When wurtzite GaN (P63mc) (+1% biaxial strain in the (10-10) plane) is calculated with PET-MAD-S 1.6 (machine-learned potential), the strain energy is 2.883 meV/atom and the ⟨σ∥⟩ (tension positive) is 3.882 GPa.
When Ca2H2BrI (P4mm) (lattice fixed to that of Sr2H2BrI) is calculated with r2SCAN+D3(BJ), the lowest Γ-point phonon frequency excluding acoustic modes (imaginary reported as negative) is 57.78 cm^-1, the average high-frequency dielectric constant is 3.873, the polarization-averaged long-wavelength refractive index is 1.968 and the double refraction (ne − no) is -0.029.
When Pt2CuIn (I4/mmm) is calculated with DFT-r2SCAN, the basal-plane ρe-ph at room temperature is 4.466 μΩ cm, the phonon-induced electrical resistivity in the c direction at room temperature is 2.661 μΩ cm, the λep is 0.154 and the mean free path le of conduction electrons at room temperature is 30.64 nm.
When Ga2S2Te (I41md) is calculated with DFT-r2SCAN (remark: without LO-TO splitting), the highest Γ-point phonon frequency is 386 cm^-1.
When Si6CSn2Ge3 (C2) (+1.6% (001) biaxial strain) is calculated with DFT-r2SCAN (remark: without LO-TO splitting), the highest Γ-point phonon frequency is 609 cm^-1.
We ran r2SCAN-L on WSSe (P-6m2) (+2.4% shear strain between [1-100] and [0001]) and found that its theoretical band gap Eg is 0.92 eV. Measurements on WSSe (P3m1) find an optical gap of 1.9 eV (film, 1 layer, 0 K, photoluminescence).
We ran DFT-r2SCAN on YTi2InC (P4/mmm) and found that its cell volume per atom is 17.9 Å^3/atom.
We ran DFT-PBEsol on Lu2ScInO (P4/mmm) and found that its lowest Γ-point phonon frequency excluding acoustic modes (imaginary reported as negative) is 113.7 cm^-1.
We ran DFT-r2SCAN on NbW3 (Fm-3m) and found that its elastic tensor component C44 is 109.9 GPa, its Poisson's ratio (Voigt–Reuss–Hill average) is 0.307, its isotropic aggregate VP is 5.247 km s⁻¹, its polycrystalline transverse sound velocity is 2.767 km s⁻¹ and its elastic Debye temperature θD is 362.9 K.
We ran DFT (LDA) on Pd3In (P63/mmc) and found that its theoretical band gap Eg is 0.00 eV.
When K2PtSe2 (Cmc21) (on the lattice of K2PtS2) is calculated with PBE0-1/3+SOC, the theoretical minimum direct band gap is 3.876 eV.
We ran LDA (VWN) on CaLaPd (I4mm) and found that its electronic density of states near the Fermi level (within about 0.2 eV) is 1.198 states/eV per atom and its mean carrier speed at the Fermi energy is 2.789 10⁵ m/s.
We ran DFT-r2SCAN on MgZnSSe (P63mc) and found that its theoretical minimum direct band gap is 2.569 eV.
We ran PBEsol on HSE06 bands + spin-orbit coupling on ordered ZnSe0.5Te0.5 (R3m) (remark: doubtful) and found that its spherically averaged electron mobility μn (300 K) is 760.1 cm²/(V s), its basal-plane component of the electron mobility tensor at room temperature is 744.0 cm²/(V s), its c-axis electron mobility at room temperature is 792.3 cm²/(V s), its directionally averaged electron mobility in the plane of the applied strain at room temperature is 744.0 cm²/(V s), its mobility of electrons along the normal to the strained plane at room temperature is 792.3 cm²/(V s) and its orientation-averaged mobility of holes at room temperature is 172.4 cm²/(V s).
When MgY2SiN4 (I-42m) is calculated with MACE-MPA-0 (machine-learned potential), the compression modulus is 118 GPa.
We ran DFT-HSE06 on Y2CoRh2Ge (C2/m) and found that its electronic density of states near the Fermi level (within about 0.4 eV) is 0.447 states/eV per atom, its shear modulus (VRH average) is 50.84 GPa, its Hill Young's modulus EH is 136.1 GPa, its maximum zone-centre vibrational frequency of the computational cell is 290.8 cm^-1, its excess enthalpy over a mechanical mixture of R-3m Y2Rh3Ge and R-3m Y2Co3Ge is -1.570 meV/atom and its Poisson's ratio (Voigt–Reuss–Hill average) is 0.339.
When Pb3SiGe4 (Amm2) is calculated with DFT-PBEsol, the compression modulus is 47 GPa.
We ran HSE12s on NaGaSe2O8 (C2/m) and found that its cell volume per atom is 13.3 Å^3/atom.
We ran DFT-r2SCAN on Ga4P2AsSb (P-4m2) and found that its enthalpy of formation is -0.38 eV atom⁻¹.
When ScPd5Sb (P4/mmm) is calculated with DFT (LDA), the electronic density of states near the Fermi level (within about 0.2 eV) is 0.222 states/eV per atom.
When Ti2Pt2SnSi (P-4m2) is calculated with DFT-r2SCAN, the shear modulus (VRH average) is 70.18 GPa, the Hill Young's modulus EH is 184.3 GPa, the maximum zone-centre vibrational frequency of the computational cell is 342.0 cm^-1, the excess enthalpy over a mechanical mixture of F-43m TiPtSn and F-43m TiPtSi is 24.84 meV/atom, the Poisson's ratio (Voigt–Reuss–Hill average) is 0.313 and the isotropic aggregate VP is 5.194 km s⁻¹.
When L11 PtCu (R-3m) (+4.5% biaxial strain in the (11-20) plane) is calculated with LDA (VWN), the theoretical band gap Eg is 0.00 eV.
When SrMgSb (I4/mmm) (on the lattice of CaMgSb) is calculated with DFT-HSE06, the theoretical band gap Eg is 0.00 eV.
When CsRb3Pb4Br12 (Pm) is calculated with DFT-r2SCAN, the mass density is 4.929 g/cm³, the nearest-neighbor distance averaged over all atoms is 3.096 Å, the length of lattice vector a is 9.639 Å, the b is 4.591 Å, the c-axis length is 16.57 Å and the conventional unit-cell parameter β is 90.14 °.
We ran DFT-HSE06 on YScGa2 (Amm2) and found that its polycrystalline transverse sound velocity is 3.159 km s⁻¹ and its elastic Debye temperature θD is 370.6 K.
When CaLiScIn (F-43m) is calculated with optB88-vdW, the cell volume per atom is 24.7 Å^3/atom.
When Ca3Mg (Pm-3m) is calculated with DFT-r2SCAN, the electronic density of states near the Fermi level (within about 0.2 eV) is 1.056 states/eV per atom and the mean carrier speed at the Fermi energy is 3.720 10⁵ m/s.
When Sn4Se5S3 (Cm) is calculated with rev-vdW-DF2, the cell volume per atom is 25.7 Å^3/atom.
When InAl4P3Sb2 (R3m) is calculated with PET-OMAD-S (machine-learned potential), the lowest Γ-point phonon frequency excluding acoustic modes (imaginary reported as negative) is 34.95 cm^-1, the direction-averaged lattice contribution to the thermal conductivity at room temperature is 15.49 W/m-K, the lattice contribution to the thermal conductivity normal to the c axis at room temperature is 19.33 W/m-K and the isotopically pure lattice thermal conductivity κ_pure at room temperature, averaged over x, y and z is 15.60 W/m-K.
When CdAt2 (R-3m) is calculated with rVV10, the elastic tensor component C13 is 11.86 GPa, the elastic tensor component C33 is 27.46 GPa, the elastic tensor component C44 is 6.08 GPa and the Poisson's ratio (Voigt–Reuss–Hill average) is 0.315.
We ran DFT-r2SCAN on BaPd2Sn2 (P-1) (remark: doubtful) and found that its cell volume per atom is 25.5 Å^3/atom.
We ran SCAN+rVV10 on Sc2HfInC (P4/mmm) and found that its electronic density of states near the Fermi level (within about 0.4 eV) is 0.388 states/eV per atom.